Comparing methods with experiment: lattice constant a

Lu2BiO2 (I4/mmm): experiment: 3.808 Å (ThCr2Si2 type, polycrystal, near-ideal composition, 99.3 mol% pure, powder XRD Rietveld); 3.808 Å (powder); 3.808 Å (ThCr2Si2 type, polycrystal, near-ideal composition, nominal Lu2O1.6Bi1.4, powder XRD Rietveld); 3.806 Å (ThCr2Si2 type, polycrystal, excess oxygen incorporated using CaO, powder XRD Rietveld) | calculated: r2SCAN 3.791 Å
D03 Cu3Al (Fm-3m): experiment: 5.832 Å (Fe3Al type (D0_3)); 5.84 Å (β1, unstable phase, about 300 C) | calculated: LDA 5.694 Å
Bi2Rh2O7 pyrochlore: experiment: 10.276 Å (295 K, neutron powder diffraction) | calculated: r2SCAN 10.29 Å
RbNaO (P4/nmm): experiment: 4.093 Å (diffraction) | calculated: r2SCAN 4.055 Å; HSE06 4.066 Å
Y2NiAl4Ge2 (I4/mmm): experiment: 4.137 Å (polycrystal, powder XRD) | calculated: PBEsol 4.109 Å; r2SCAN 4.129 Å
K2TeO3 (P-3): experiment: 6.279 Å (diffraction) | calculated: PBEsol 6.283 Å; r2SCAN 6.292 Å
Lu2Ni21B6 (Fm-3m): experiment: 10.624 Å (298 K); 10.632 Å (298 K) | calculated: PBE 10.61 Å
Li2B4O7 (I41cd): experiment: 9.47 Å (diomignite, natural mineral) | calculated: PBEsol 9.468 Å; PBE0 9.467 Å; r2SCAN 9.443 Å
MgCe (Pm-3m): experiment: 3.898 Å (CsCl type, X-ray diffraction); 3.91 Å (CsCl type, 298 K); 3.9 Å (CsCl type); 3.901 Å (CsCl type) | calculated: PBEsol 3.77 Å
Ca6Ag16N (Im-3m): experiment: 9.784 Å (diffraction) | calculated: r2SCAN 9.78 Å
CaPb3 (Pm-3m): experiment: 4.901 Å (Cu3Au type, at 75.2 at.% Pb); 4.901 Å (X-ray diffraction) | calculated: PBE 4.966 Å; PBEsol 4.866 Å; r2SCAN 4.923 Å
LaAuSb (P63/mmc): experiment: 4.638 Å (295 K, diffraction); 4.638 Å (YPtAs-type hexagonal, 298 K, synchrotron powder XRD) | calculated: r2SCAN 4.68 Å
EuB6 (Pm-3m): experiment: 4.184 Å (CaB6 type, single crystal, X-ray diffraction); 4.17 Å (cubic) | calculated: PBE0 4.167 Å; PBEsol 4.126 Å; HSE06 4.167 Å
C14 Laves phase KAu2 (P63/mmc): experiment: 5.623 Å (diffraction) | calculated: PBE 5.767 Å
ThCr2Si2 (I4/mmm): experiment: 4.043 Å (ThCr2Si2 type, X-ray diffraction) | calculated: PBEsol 4.027 Å
PdZnF6 (R-3): experiment: 4.95 Å (LiSbF6 type) | calculated: PBEsol 4.977 Å; r2SCAN 4.954 Å